DFT results

r2SCAN+D3(BJ)-ATM predicts that a neutral missing Se atom (site 2 of 2) in Cd₆TeS₃Se₂ (#8) (36-atom cell, from the pure elements) (remark: doubtful: it includes the strain energy of another functional's geometry) has an E_f of 3.3 eV. When Si (Fd-3m) is measured, the shear modulus is 63.7 GPa (diamond cubic, 300 K, square root of c44(c11-c12)/2 from single-crystal constants), the Young's modulus is 165 GPa (bulk), the C11 is 165 GPa (cubic, single crystal, 298 K), the C12 is 63.9 GPa (diamond, 300 K), the C44 is 79.6 GPa (single crystal, 298 K, adiabatic) and the Poisson's ratio is 0.28 (diamond cubic, 300 K, (100) orientation). PBEsol gives diamond cubic Si a Hill shear modulus of 61.63 GPa, a Hill-averaged Young's modulus of 151.7 GPa, a C11 of 156.5 GPa, a C12 of 62.42 GPa, a C44 of 73.86 GPa and a Poisson's ratio (Voigt–Reuss–Hill average) of 0.230. HSE06@PBE predicts that the (100) surface of GaAlP2 (P-4m2) (17.5 Å film) has an electron affinity (EA) of 4.1 eV. HSE03 gives Sn₃CaSe₂S₂ (#123) a theoretical E_gap of 0.0 eV. PBEsol gives LaZn₂ (#227) a near-Fermi-level density of states (DOS, window half-width ≈ 0.4 eV) of 0.624 states/eV per atom. In the lab, undoped GeO2 (rutile, P42/mnm) shows a band gap of 4.68 eV (10 K, optical absorption). PBE+D3 predicts that a neutral O interstitial in α-PbO2-type GeO₂ (#60) (24-atom cell) has a theoretical width of the largest electronic gap close to E_F of 1.682 eV and a theoretical ε(lowest unoccupied) − ε(highest occupied) of 1.682 eV. Measurements on CdTe (P63mc) find a band gap of 1.47 eV (film, UV-Vis absorption). PBE predicts that the wurtzite CdTe (101̄0) surface (16.2 Å film) has a theoretical E_gap of 1.1 eV. PET-OMat-S (machine-learned potential) gives Se-site I (site 1 of 2) in Zn₃S₂Se (#156) (1 in 8) a substitution energy E_sub of 1.1 eV. PBE predicts that Li4Ag4SO3 (Imm2) has a hole conductivity effective mass (directional harmonic mean) of 1.578 m₀, a Hill shear modulus of 11.12 GPa, a Hill-averaged Young's modulus of 31.19 GPa, a maximum zone-centre phonon frequency ω_max of the modelled cell of 616.1 cm-1, a ΔH_mix relative to LiAgO (I4/mmm) and LiAgS (I4/mmm) of 45.96 meV per atom and a Poisson's ratio (Voigt–Reuss–Hill average) of 0.402. rev-vdW-DF2 predicts that Mo-site Ta in 2H-MoSe₂ (under +3.6% of biaxial strain in the (0001) plane, 1 in 8) (remark: doubtful) has a total magnetization of the cell of 0.204 μB and a highest spin magnetic moment among all atomic sites of 0.037 μB. r2SCAN gives the (101) surface of ThCr2Si2-type BaRu2As2 (I4/mmm) (11.9 Å film) a work function φ of 4.2 eV. PBE predicts that the InScYN₃ (112̄0) surface (#156) (5.0 Å film) has a surface energy of 2.1 J/m^2. PBEsol gives the L12 Fe₃Pt (1 1 1) surface (4.3 Å film) a net spin moment of 2.4 μ_B/atom. r2SCAN predicts that HgNaAs (#129) has a near-Fermi-level density of states (DOS, window half-width ≈ 0.4 eV) of 0.121 states/eV per atom. PBEsol predicts that the Si₃Ge₂Sn (112̄0) surface (#156) (4.0 Å film, hydrogen-capped) has a z_max − z_min of the non-H nuclei in the slab of 2.174 Å and a d_min (non-H atoms only) of 2.343 Å. PBE gives a neutral H interstitial in ZrN (#194) (36-atom cell) a near-Fermi-level density of states (DOS, window half-width ≈ 0.4 eV) of 0.261 states/eV per atom. LDA predicts that a neutral missing Li atom in cubic Li₂S (48-atom cell, S-rich) has an E_f of 1.3 eV. LDA predicts that a neutral Hf interstitial in ordered Hf₀.₅Ti₀.₅S₂ (#164) (24-atom cell) (remark: doubtful) has a total magnetization of the cell of 0.002 μB. PBEsol predicts that the Al₂CuTi (1 0 0) surface (#31) (6.2 Å film) has a work function φ of 4.5 eV. In experiments on In0.5Al0.5P (alloy, F-43m), the smallest direct gap is 2.69 eV (film, 5 K). HSE06 predicts that the ordered In₀.₅Al₀.₅P (112̄0) surface (#156) (6.0 Å film) has a theoretical direct gap E_g,dir of 2.137 eV. r2SCAN+D4 gives the CdSrSi₃ (1 0 0) surface (#107) (9.3 Å film) a work function φ of 3.6 eV. PBEsol predicts that Cd₅ZnTe₆ (#157) has a theoretical width of the largest electronic gap close to E_F of 0.764 eV and a theoretical ε(lowest unoccupied) − ε(highest occupied) of 0.764 eV. PBE predicts that ordered TiSi₀.₇₅Ge₀.₂₅ (#69) has a near-Fermi-level density of states (DOS, window half-width ≈ 0.4 eV) of 0.626 states/eV per atom. PBEsol gives P substituting for V in MgVCrO4 (Imma) (1 in 4) a unit-cell parameter a of 5.916 Å, a unit-cell parameter b of 5.979 Å, a c-axis length of 7.927 Å, an average nearest-neighbor distance at the 6-coordinate dopant site of 1.737 Å and a change in average atomic volume of -2.385 %. When Mg0.5Zn0.5O (alloy) is measured, the band gap is 4.5 eV (film, metastable solid solution). PBE0@PBE gives ordered Mg₀.₅Zn₀.₅O (#166) a theoretical E_gap of 4.9 eV. PBE0@PBE predicts that a 2D form of ZrHf₂Se₆ (#162) (4 layers) has an electron affinity (EA) of 4.5 eV. PBE gives K4BePAs (R3m) a lowest q = 0 optical phonon frequency ν_opt (minus sign if imaginary) of 46.32 cm-1. PBE predicts that ordered YSc₀.₅In₀.₅N₂ (#119) has a unit-cell parameter a of 4.792 Å, a c-axis length of 9.467 Å, a theoretical density of 6.012 g/cm^3, an average nearest-neighbor distance of 2.331 Å and a shortest interatomic distance d_min of 2.270 Å. As measured, SiO2 (phase not stated) has a mean surface energy of 0.287 J/m² (surface free energy in vacuo). PBEsol predicts that the (001) surface of α-cristobalite SiO2 (P41212) (8.8 Å film) has a surface energy of 2.1 J/m^2. r2SCAN gives Ti₄CN (#119) a near-Fermi-level density of states (DOS, window half-width ≈ 0.2 eV) of 0.469 states/eV per atom. PBEsol predicts that SnZnAsP (#9) has a cell volume per atom of 24 Å^3/atom. PBEsol gives a neutral missing In atom (11-fold site) in In₃Ag₂ (#164) (30-atom cell, In-rich) (remark: doubtful) an E_f of 0.5 eV.